crystal	symmetry	case	theory	remark	result	experiment
Ce<sub>2</sub>Rh	R-3m, #166	-	AM05+SOC	-	calculated E<sub>g</sub> 0.00 eV	-
AlV<sub>2</sub>	Fmmm, #69	-	PBEsol+DMFT	-	maximum long-time d-shell magnetic moment in the paramagnetic phase 0.283 μB; largest instantaneous d-electron local moment 1.905 μB; m*/m<sub>band</sub> 1.324	-
BInNP	P3m1, #156	-	PBEsol	-	formation energy per atom -0.20 eV/atom	-
chalcopyrite BeN<sub>2</sub>Si	I-42d, #122	-	PBEsol	-	low-frequency dielectric constant 8.6	-
CaMo<sub>2</sub>O<sub>5</sub>	P2<sub>1</sub>/m, #11	(100) biaxial strain, ε<sub>∥</sub> = +3%, ε<sub>⊥</sub> = 0	PBEsol	doubtful: it relaxed to a cell whose proportions differ from the given one's by over 8%	average DOS within approximately ±0.4 eV of the Fermi level 0.451 states/eV per atom; elastic strain energy 19.78 meV atom⁻¹; direction-averaged in-plane stress σ<sub>ip</sub> (positive for tension) 7.561 GPa	-
CsRbZnTe	F-43m	-	TASK	-	harmonic average of the effective mass of holes over crystal directions 1.014 m₀	-
ClCs<sub>2</sub>I<sub>5</sub>Pb	I4mm, #107	-	LDA	-	mean atomic volume 39.5 Å³/atom	-
CHf<sub>2</sub>N	I4<sub>1</sub>/amd, #141	-	TM	-	formation energy per atom -1.56 eV/atom	-
AgAuInPt	P4<sub>2</sub>/mmc, #131	-	OFR2	-	mean atomic volume 17.1 Å³/atom	-
SiTe<sub>3</sub>Tl	C2/m, #12	-	MVS	-	calculated E<sub>g</sub> 0.39 eV	-
C<sub>2</sub>Hf<sub>3</sub>	P-3m1, #164	-	r²SCAN	-	mean atomic volume 14.9 Å³/atom	-
InLiNbRh	F-43m, #216	-	PET-OMat-S (machine-learned potential)	-	frequency of the lowest Γ-point optical mode (negative values denote imaginary frequencies) 173.5 cm⁻¹	-
As<sub>3</sub>In<sub>5</sub>S<sub>3</sub>	Pmm2, #25	-	PBEsol	doubtful: the gap is so narrow that the bands may be inverted	electron band mass 0.06 m₀	-
BiLaRb<sub>2</sub>S<sub>4</sub>	P2/m, #10	-	vdW-DF3-opt1	-	mean atomic volume 29.0 Å³/atom	-
PV	I4<sub>1</sub>md, #109	-	r²SCAN	without LO-TO splitting	highest phonon wavenumber at q = 0 (without LO–TO splitting) 408 cm⁻¹	-
MnTe	Cmc2<sub>1</sub>, #36	(100) biaxial strain, ε<sub>∥</sub> = +2.4%, ε<sub>⊥</sub> = 0	LDA	-	maximum atom-resolved spin moment 4.542 μB	unstrained MnTe (NiAs type, P63/mmc): ordered moment 5 μB (for Mn)
AuMoZr<sub>2</sub>	Fm-3m, #225	-	LDA	-	bulk elastic modulus 173 GPa	-
CdTe<sub>4</sub>Zn<sub>3</sub>	P-43m, #215	-	SCAN	-	calculated lowest direct bandgap 1.359 eV	-
AgBiCl<sub>6</sub>Cs<sub>2</sub> double perovskite	-	(001) biaxial strain, ε<sub>∥</sub> = -2.4%, ε<sub>⊥</sub> = 0	r²SCAN	-	low-frequency dielectric constant 9.8	-
Cl<sub>2</sub>HgSb<sub>2</sub>Se<sub>2</sub>	C2/m, #12	(001) plane strained biaxially by +0.8%	Hartree-Fock	-	calculated lowest direct bandgap 5.721 eV	-
AuRhO2	P63/mmc	-	PET-MAD-S 1.6 (machine-learned potential)	-	frequency of the lowest Γ-point optical mode (negative values denote imaginary frequencies) 49.98 cm⁻¹; isotropic average of the lattice thermal conductivity tensor at room temperature 76.65 W/(m·K); lattice thermal conductivity κ<sub>⊥</sub> (normal to c) at room temperature 81.56 W/(m·K); κ<sub>L</sub>,c(300 K) 66.82 W/(m·K); orientation-averaged phonon thermal conductivity at room temperature for isotopically pure material 76.76 W/(m·K)	-
FeGaPb	F-43m, #216	-	vdW-DF-cx	not the ground state	net magnetization 0.68 μ_B/atom	-
InAu2Sb	R-3m	+2.4% uniaxial strain along [1-100]	HSE06	without LO-TO splitting	highest phonon wavenumber at q = 0 (without LO–TO splitting) 123 cm⁻¹	-
YSeF	Pnma	-	PBEsol	-	a 11.39 Å; cell length b 4.052 Å; unit-cell parameter c 5.560 Å; volumetric mass density 4.836 g/cc; mean NN distance 2.440 Å	a = 9.912, b = 4.08, c = 6.314 Å (diffraction, on the paper's own axes)